{"compound": "CsICl2", "space_group": "R-3m, #166", "system": "+3% shear strain between [0001] and [1-100]", "method": "GW (G0W0@PBE)", "computed E_g (direct) [eV]": 4.745}
{"compound": "GeIn2S2Te2", "space_group": "Imm2, #44", "method": "r2SCAN+rVV10", "density of electronic states g(E) within roughly 0.2 eV on either side of the Fermi level [states/eV per atom]": 0.242}
{"compound": "ThCr2Si2-type Co2LaP2", "space_group": "I4/mmm, #139", "method": "WC", "density of electronic states g(E) within roughly 0.2 eV on either side of the Fermi level [states/eV per atom]": 0.729, "spin polarization near the Fermi level [%]": 34.51, "largest atomic spin magnetic moment [Bohr magnetons]": 0.423, "expt.": "ordered moment 0.4 μB (tetragonal, for Co)"}
{"compound": "BiTiBaNaO6", "space_group": "F-43m, #216", "method": "AM05", "electron effective mass m* [m_e]": 0.35}
{"compound": "Al3As2Sb", "space_group": "P3m1", "method": "PBEsol", "density ρ [g/cm³]": 3.907, "lattice constant a [angstrom]": 4.131, "mean bond length between the Al site and its 4 nearest neighbours [angstrom]": 2.533}
{"compound": "TaBaO3", "space_group": "Pm-3m, #221", "system": "-1% biaxial strain in the (001) plane", "method": "r2SCAN", "computed band gap [eV]": 0.0}
{"compound": "Mo2WZr3N6", "space_group": "P3m1, #156", "system": "at 20 GPa", "method": "PBE", "density of electronic states g(E) within roughly 0.4 eV on either side of the Fermi level [states/eV per atom]": 0.416}
{"compound": "PtCo2PdGe2", "space_group": "P-6m2, #187", "method": "PBE", "magnetization M [μB/atom]": 0.4}
{"compound": "WMoAl10", "space_group": "P312", "system": "-1% biaxial strain in the (0001) plane", "method": "EAM (force field)", "energy difference ΔE with respect to the unstrained lattice [meV per atom]": 1.530, "average in-plane stress (tensile positive) [GPa]": -1.510}
{"compound": "HfIn2CdO6", "space_group": "P-6m2, #187", "method": "WC", "density of electronic states g(E) within roughly 0.2 eV on either side of the Fermi level [states/eV per atom]": 0.105}
{"compound": "rock-salt KF", "system": "+0.8% biaxial strain in the (001) plane", "method": "PBE", "computed E_g (direct) [eV]": 6.177, "expt.": "unstrained KF (Fm-3m): band gap 10.9 eV"}
{"compound": "CdAl2SnO6", "space_group": "P-6m2", "method": "r2SCAN", "mean atomic volume [Å³ per atom]": 12}
{"compound": "GaIn4Sb5", "space_group": "R3m, #160", "system": "+1% uniaxial strain along [11-20], other dimensions held", "method": "PBE", "mean NN distance [angstrom]": 2.823, "shortest Ga–neighbor distance in the first coordination shell [angstrom]": 2.708, "distance from Ga to its farthest first-shell neighbor [angstrom]": 2.808}
{"compound": "AuSn8Sb", "space_group": "C222", "system": "-0.75% biaxial strain in the (001) plane", "method": "PBE", "mean atomic volume [Å³ per atom]": 28}
{"compound": "GaSb", "method": "PBE", "lattice constant a [angstrom]": 6.215, "density ρ [g/cm³]": 5.298, "mean NN distance [angstrom]": 2.691, "shortest Ga–neighbor distance in the first coordination shell [angstrom]": 2.691, "distance from Ga to its farthest first-shell neighbor [angstrom]": 2.691, "expt.": "a = 6.105 Å (zincblende), density 5.6137 g/cm³ (single crystal, 298 K)"}
{"compound": "Hg2TeO3", "space_group": "Pma2, #28", "system": "at 2 GPa", "method": "r2SCAN+D3(BJ)", "distance from O to its farthest first-shell neighbor [angstrom]": 2.214, "volumetric strain [%]": -8.757}
{"compound": "In3Ru", "space_group": "P42/mnm, #136", "system": "+1.5% uniaxial strain along [110]", "method": "SevenNet-l3i5 (machine-learned potential)", "energy difference ΔE with respect to the unstrained lattice [meV per atom]": 1.394, "uniaxial stress (tension positive) [GPa]": 1.274}
{"compound": "MoNbN2", "space_group": "P-3m1, #164", "system": "on the lattice of WMoN2", "method": "PBE", "mean NN distance [angstrom]": 2.179, "mean bond length between the Nb site and its 6 nearest neighbours [angstrom]": 2.207}
{"compound": "full-Heusler Fe2MnGe", "method": "LDA", "mean atomic volume [Å³ per atom]": 11}
{"compound": "PbPdO2", "space_group": "Imma", "method": "MACE-MPA-0 (machine-learned potential)", "mean atomic volume [Å³ per atom]": 16, "expt.": "volume 15.05 Å³/atom (diffraction)"}
{"compound": "Nb2S3Se", "space_group": "P-3m1, #164", "system": "P-3m1 order with 5% unlike pairs", "method": "GFN1-xTB (tight binding)", "mean atomic volume [Å³ per atom]": 17}
{"compound": "Be2CuAs2", "space_group": "P-3m1, #164", "method": "LDA", "computed band gap [eV]": 0.0}
{"compound": "CoRhRuTa", "space_group": "Pmmm, #47", "method": "PBEsol", "lattice constant a [angstrom]": 3.738, "b lattice parameter [angstrom]": 3.770, "cell parameter along the c axis [angstrom]": 3.811, "density ρ [g/cm³]": 13.72, "mean NN distance [angstrom]": 2.655, "shortest Ta–neighbor distance in the first coordination shell [angstrom]": 2.655}
{"compound": "NiPtRu2", "space_group": "P3m1, #156", "system": "-1% biaxial strain in the (0001) plane", "method": "r2SCAN", "ε_zz (z normal to the (0001) plane) [%]": 0.839}